Simulation summary

## TiRuO3 in R3c, at 7.5 GPa
PBEsol results
cell volume per atom: 10 Å³/atom

## Ni3Pb2Se2 shandite
PBE results
cell volume per atom: 20 Å³/atom
measured: volume 18.59 Å³/atom (diffraction)

## w-boron nitride, ε_biax = +1.5% in the (10-10) plane
LDA results
cell volume per atom: 6 Å³/atom
measured: unstrained BN (F-43m): volume 5.91 Å³/atom (diffraction)

## PbBr2 in Cmce, +2% biaxial strain in the (001) plane
rev-vdW-DF2 results
cell volume per atom: 37 Å³/atom
measured: unstrained PbBr2 (Pnma): volume 30.34 Å³/atom (diffraction)

## PtAgCu2 in P4/mmm
PBE results
cell volume per atom: 14 Å³/atom

## In2PAs in Cm
PBE results
cell volume per atom: 28 Å³/atom

## cubic perovskite barium metatitanate, Pmmm initial structure
PBEsol results
cell volume per atom: 13 Å³/atom
measured: volume 12.86 Å³/atom (diffraction)

## orthorhombic platinum monosilicide in Pnma, uniaxial [100] strain of +2%
PET-OMAD-S (machine-learned potential) results
cell volume per atom: 15 Å³/atom
measured: unstrained PtSi (Pnma): volume 14.79 Å³/atom (diffraction)

## Ag4ClI3 in P3m1
LDA results
cell volume per atom: 27 Å³/atom

## Ca2SbCl in P3m1
PBE results
cell volume per atom: 35 Å³/atom

## Cu2In5 in I4/mmm, at 4 GPa
PBE results
cell volume per atom: 20 Å³/atom

## potarite (PdHg) in P4/mmm
r2SCAN results
cell volume per atom: 18 Å³/atom
measured: volume 16.95 Å³/atom (diffraction)

## ZrTiCoSi2 in I-4m2
PBE results
cell volume per atom: 15 Å³/atom

## Bi3SbSTe5 in P1
r²SCAN+D3(BJ) results
cell volume per atom: 33 Å³/atom

## NiCu2AuSn2 in I4mm
PBEsol results
cell volume per atom: 16 Å³/atom

## GeSi7 in R3
LDA results
cell volume per atom: 18 Å³/atom

## rock salt sodium fluoride, at 4 GPa
rSCAN results
cell volume per atom: 11 Å³/atom
measured: NaF (Fm-3m) at ambient pressure: volume 12.44 Å³/atom (303 K, diffraction)

## GeSi3 in R3m, at 0.5 GPa
GFN1-xTB (tight binding) results
cell volume per atom: 22 Å³/atom

## MgLiSn in F-43m
PET-OMat-S (machine-learned potential) results
cell volume per atom: 22 Å³/atom

## Sn7Ge in P-43m
PBEsol results
cell volume per atom: 33 Å³/atom

## NbWO4 in Cmmm, uniaxial [001] strain of +2.25%
PBE results
cell volume per atom: 12 Å³/atom

## zinc blende aluminium arsenide in F-43m
PBE results
cell volume per atom: 24 Å³/atom
measured: volume 22.67 Å³/atom (diffraction)

## Fe3Sn in Fm-3m, alternating spin-up and spin-down (110) planes
PBE results
cell volume per atom: 14 Å³/atom
measured: Fe3Sn (P63/mmc): volume 13.98 Å³/atom (diffraction)

## Zn3Pt3Si2 in Pmmm, at 4 GPa
PBEsol results
cell volume per atom: 14 Å³/atom